First-principles data

| compound | space group | theory | result | experimental value |
|---|---|---|---|---|
| Ca3SiO4Cl2 | P21/c, #14 | DFT (r2SCAN) | mean atomic volume 17.2 A^3/atom | volume 17.10 Å³/atom (diffraction) |
| YLaP2 | R-3m, #166 | r2SCAN+rVV10 | heat of formation -1.84 eV atom⁻¹ | - |
| AuPd4Mn | Cmmm, #65 | DFT (r2SCAN) | calculated VBM–CBM gap 0.00 eV | - |
| CsBeF3 | Pnma | r2SCAN shifted to the HSE06 gap | long-wavelength refractive index 1.41; high-frequency dielectric constant 1.99; refractive index at 589 nm 1.42; zero-frequency electronic birefringence Δn(0) 0.006; birefringence value (Δn) at λ = 589 nm 0.006; Abbe value 100 | - |
| UCs2I5Cl | I4mm, #107 | r2SCAN+U | nearest-neighbour U–Cl distance 2.58 Å; nearest-neighbour U–I distance 3.00 Å; nearest-neighbour Cs–I distance 4.18 Å | - |
| In3HgNa2 | Pmm2, #25 | DFT (r2SCAN) | ⟨V_Bader⟩(Na) 9.9 Å^3; ⟨V_Bader⟩(Hg) 33.8 Å^3; ⟨V_Bader⟩(In) 33.0 Å^3 | - |
| LaCoGeSi | P21/m | DFT (r2SCAN) | plasma frequency 3.25 eV; RMS Fermi velocity 4.15 ×10⁵ m/s; resistivity–mean free path product (ρλ) 20.4 ×10⁻¹⁶ Ω m²; ħω_p,min 2.64 eV; plasma frequency along the direction where it is highest 3.75 eV; product of resistivity and electron mean free path along the most favourable axis 15.8 ×10⁻¹⁶ Ω m² | - |
| Pt6Co5Mn | P2/m, #10 | DFT (r2SCAN) | plasma frequency 5.36 eV; RMS Fermi velocity 4.99 ×10⁵ m/s; resistivity–mean free path product (ρλ) 11.2 ×10⁻¹⁶ Ω m²; ħω_p,min 4.88 eV; plasma frequency along the direction where it is highest 5.65 eV; product of resistivity and electron mean free path along the most favourable axis 9.62 ×10⁻¹⁶ Ω m² | - |